DFT results

Formula; Space group; Functional; Bulk modulus B0 [GPa]; lab value
Os2TiGe; Fm-3m; DFT (r2SCAN); 279; -
Ir19Al17Si25; I-4m2; DFT (r2SCAN); 184; -
LaCdTiNbO7; Imma; DFT-PBEsol; 178; -
Ba2NbSi2; Ibam; r²SCAN+rVV10; 40; -
MgRhIr2AlGe; Pnma; DFT (r2SCAN); 208; -
AgCuAl2Te4; I-4; DFT (r2SCAN); 52; -
Zr3Pt2CuInSn2; Imm2; DFT (r2SCAN); 130; -
ScCu14Al; Pmm2; DFT (r2SCAN); 145; -
CaBeSi2S6; I4/mcm; r²SCAN+rVV10; 42; -
MoSb11As12Te36; Pm; r²SCAN+rVV10; 26; -
Sr3CuO2(O2)2; P21/c; r²SCAN+U+rVV10; 98; -
Cs2BaHf2O6; I4/mmm; DFT (r2SCAN); 60; -
Nb3Sb4Te3; Im-3m; DFT (r2SCAN); 95; -
Tc7CN2; P-6m2; DFT (r2SCAN); 360; -
Ag2In2SeS3; C2; r²SCAN+rVV10; 58; -
Ba2ScGaSe5; Cmc21; DFT (r2SCAN); 40; -
LiCu5Mg3Zn4Al4Se16; P1; DFT (r2SCAN); 60; -
Sc2CSe; Fd-3m; DFT (r2SCAN); 123; -
La2Sc5Zr3C2N8; Cm; DFT (r2SCAN); 155; -
Hf3Zr2Hg2C2N2; R-3m; DFT-PBEsol; 169; -
Y4SiTe3; Cmmm; DFT (r2SCAN); 64; -
CsRbNa2TiO4; Ima2; r²SCAN+rVV10; 38; -
BaY2O2; I4/mmm; r²SCAN+rVV10; 36; -
AgZn2BSe4; I-42m; DFT (r2SCAN); 71; -
CsBa4O4; I4/m; DFT (r2SCAN); 46; -
HgFe2O4; Fd-3m; r²SCAN+rVV10; 169; -
BaLaAg10; Pmmm; DFT (r2SCAN); 71; -
Ba4HfBi4; P-43n; r²SCAN+rVV10; 31; -
Ba3O2(O2); Cmcm; DFT (r2SCAN); 65; -
Mg5MnO6; C2/m; r²SCAN+U; 165; -
Ti3Al; P63/mmc; DFT-PBEsol; 122; bulk modulus 113 GPa
spinel Ni2GeO4; -; r²SCAN+U+rVV10; 213; bulk modulus 203 GPa